First-principles data

| Formula | Space group | System | Method | Remark | Mean atomic volume [Å^3/atom] | observed |
|---|---|---|---|---|---|---|
| rhombohedral moly disulfide | - | uniaxial strain ∥ [11-20]: +1.5% | DFT (LDA) | - | 17.1 | unstrained MoS2 (R3m): volume 17.73 Å³/atom (diffraction) |
| C2N2Ti3V | Cmmm | - | DFT-PBEsol | - | 9.3 | - |
| PdTa8 | I4/mmm | - | DFT-HSE06 | - | 17.7 | - |
| HfPtSi | F-43m | - | DFT-r2SCAN | - | 18.6 | HfPtSi (Pnma): volume 15.91 Å³/atom (diffraction) |
| Ge2MgSe2Te | Immm | - | DFT-HSE06 | - | 23.4 | - |
| Ba2Se3 | P-1 | - | PET-OMat-S (machine-learned potential) | doubtful: it relaxed to a cell whose proportions differ from the given one's by over 8% | 35.3 | - |
| BaGa2IrRh | I-4m2 | - | r2SCAN+rVV10+SOC | - | 20.2 | - |
| Sn2GeSi | P-4m2 | at 8 GPa | SOGGA | - | 24.7 | - |